Calculated properties

Q: What does PET-MAD-S 1.6 (machine-learned potential) give for Sc3CuZn3Si2 (P-62m)?
A: The average volume per atom is 16.2 Å³/atom.

Q: What does PET-OMat-S (machine-learned potential) give for Ru3CdSiGe (I4/mmm)?
A: The lowest q = 0 optical phonon frequency ν_opt (minus sign if imaginary) is -27.62 cm^-1.

Experimentally, unstrained SnO2 (P42/mnm) has a volume of 11.91 Å³/atom (diffraction).
Q: What does DFT-HSE06 give for rutile SnO2 (P42/mnm) (-2.4% biaxial strain in the (100) plane)?
A: The average volume per atom is 11.8 Å³/atom.

Task: estimate the HISS result for Y3ScO6 (R-3) (-2% uniaxial strain along [11-20]).
Answer: calculated E_g 6.99 eV

Q: What does HSE06+D3 give for AlPGeS (P3m1)?
A: The calculated E_g is 1.73 eV.

Q: What does DFT-HSE06 give for KMgBO3 (C2/c)?
A: The calculated minimum vertical band gap is 6.161 eV.

Q: What does MACE-MPA-0 (machine-learned potential) give for Pt2Al3 (R-3m)?
A: The lowest q = 0 optical phonon frequency ν_opt (minus sign if imaginary) is 46.47 cm^-1.

Task: estimate the rVV10 result for FeAs2O (Pmc21).
Answer: magnetization M 0.00 μB/atom

Q: What does DFT-PBEsol give for Ca2Zn3Al (Cm)?
A: The longitudinal wave speed c_L in a polycrystal is 4.832 km s⁻¹, the polycrystalline transverse sound velocity is 2.806 km s⁻¹ and the Debye characteristic temperature from elastic data is 338.3 K.

As measured, MgTiO3 (R-3) has a density of 3.91 g/cm³ (hexagonal) and a = 5.054, c = 13.905 Å (geikielite, powder, 298 K, after cooling from 890 C, X-ray diffraction).
Task: estimate the DFT-PBEsol result for geikielite (MgTiO3).
Answer: density 3.912 g/cm³, ⟨d_NN⟩ 1.901 Å, a-axis lattice constant 5.050 Å, c-axis length 13.85 Å and average Ti-site bond length (6 nearest neighbors) 1.980 Å

Task: estimate the DFT-PBEsol result for ZnInGaSe4 (I-4).
Answer: average volume per atom 24.9 Å³/atom

Q: What does SevenNet-0 (machine-learned potential) give for Pd3Ni3CuAu2In3 (P-1) (remark: doubtful: it relaxed to a cell whose proportions differ from the given one's by over 8%)?
A: The B_0 is 137 GPa.